At the MACE-MPA-0 (machine-learned potential) level, high quartz (silicon dioxide) shows a volume of 14.0 Å³ per atom. In experiments on it, the volume is 13.23 Å³/atom (diffraction).
According to MACE-MPA-0 (machine-learned potential), Mn2SSe [R-3m] (+3.6% biaxial strain in the (11-20) plane) (remark: not the ground state) has a volume of 19.4 Å³ per atom.
According to LDA, In4Se3S [P3m1] (P3m1 order with 0% unlike pairs) has a volume of 27.4 Å³ per atom.
According to GGA-PBEsol, Ca3VS4 [Pm-3m, No. 221] has a volume of 20.4 Å³ per atom.
At the GGA-PBEsol level, sodium thiophosphate (Na3PS4) [P-42_1c, No. 114] (at 3 GPa) shows a volume of 19.1 Å³ per atom. Experimentally, Na3PS4 (P-421c) at ambient pressure has a volume of 21.44 Å³/atom (300 K, diffraction).
According to GGA-PBEsol, InGa2AlO6 [R3, No. 146] (R3 order with 100% unlike pairs) has a volume of 10.2 Å³ per atom.
According to optB88-vdW, 2H-tungsten telluride has a volume of 26.5 Å³ per atom.
At the SevenNet-0+D3(BJ) (machine-learned potential) level, SrCa2Zr2Nb2O12 [R-3m, No. 166] shows a volume of 14.2 Å³ per atom.
At the PET-OMAD-S (machine-learned potential) level, LiAg3Cl2Br2 [P4mm, No. 99] (-2% uniaxial strain along [100]) shows a volume of 21.1 Å³ per atom.
According to LDA, CSi3 [P-4m2, No. 115] (at 9 GPa) has a volume of 13.6 Å³ per atom.
According to GGA-PBEsol, NiCoB2 [P2_1/m, No. 11] (-1.5% uniaxial strain along [100]) has a volume of 7.7 Å³ per atom.
According to GGA-PBE, CaMg4Co [Cmmm] has a volume of 22.1 Å³ per atom.
According to GGA-PBE, TaNbO5 [I4mm, No. 107] has a volume of 19.1 Å³ per atom.
According to GGA-PBE, HfNbMo2C2 [P3m1, No. 156] has a volume of 13.8 Å³ per atom.
According to MACE-MPA-0 (machine-learned potential), Na3As-type rubidium arsenide [P6_3/mmc, No. 194] (-1% biaxial strain in the (0001) plane) has a volume of 43.1 Å³ per atom.
At the GGA-PBEsol level, WMoO6 [P4cc, No. 103] (-1.5% biaxial strain in the (100) plane) shows a volume of 13.1 Å³ per atom.
At the r²SCAN level, zirconium monosulfide (ZrS) [P4/nmm, No. 129] shows a volume of 18.0 Å³ per atom. In experiments on ZrS (P4/nmm), the volume is 19.88 Å³/atom (diffraction).
At the PET-OMat-S (machine-learned potential) level, Mn2FeCuSb2 [R3m, No. 160] shows a volume of 17.7 Å³ per atom.
At the GGA-PBE level, double perovskite Ba2FeMoO6 [Fm-3m] shows a volume of 13.5 Å³ per atom. Experiment gives it a volume of 13.13 Å³/atom (diffraction).
At the GGA-PBE level, diamond (carbon) (+3% uniaxial strain along [001]) shows a volume of 5.8 Å³ per atom. As measured, unstrained C (Fd-3m) has a volume of 5.67 Å³/atom (323 K, diffraction).
According to GGA-PBEsol, HfRhGe [P-62m] (+3% biaxial strain in the (10-10) plane) has a volume of 16.5 Å³ per atom.
At the MACE-MPA-0 (machine-learned potential) level, Fe3PtNi4 [P4/mmm, No. 123] shows a volume of 12.0 Å³ per atom.
According to GGA-PBE, Ga3Sb2As [Imm2, No. 44] has a volume of 27.9 Å³ per atom.
At the GGA-PBE level, HfTiGeSi3 [C2, No. 5] (-0.8% biaxial strain in the (010) plane) shows a volume of 15.5 Å³ per atom.
At the GGA-PBEsol level, ThPt2Ge2 [I4/mmm, No. 139] shows a volume of 18.8 Å³ per atom.
According to GGA-PBEsol, PbZn4Se3Te2 [R3m, No. 160] has a volume of 26.9 Å³ per atom.
According to PET-OMAD-S (machine-learned potential), HfTaNb2N4 [P2/m, No. 10] (at 2.5 GPa) has a volume of 10.6 Å³ per atom.
According to Stillinger-Weber (force field), 4H-zinc sulphide [P6_3mc, No. 186] (+0.8% biaxial strain in the (0001) plane) has a volume of 19.9 Å³ per atom. Experimentally, unstrained ZnS (4-layer polytype, P63mc) has a volume of 19.81 Å³/atom (diffraction).
According to optB88-vdW, Pb2ZnF6 [I4/mmm, No. 139] (at 2.5 GPa) has a volume of 13.7 Å³ per atom.
According to SevenNet-l3i5+D3(BJ) (machine-learned potential), Ba2Zr2Ti3O12 [R-3, No. 148] (+1.5% uniaxial strain along [11-20]) has a volume of 12.9 Å³ per atom.
At the GGA-PBE level, PbSn4S5 [I4/mmm, No. 139] shows a volume of 25.7 Å³ per atom.
According to GGA-PBE, hcp Rh [P63/mmc] has a volume of 14.1 Å³ per atom. In the lab, Rh (Fm-3m) shows a volume of 13.75 Å³/atom (diffraction).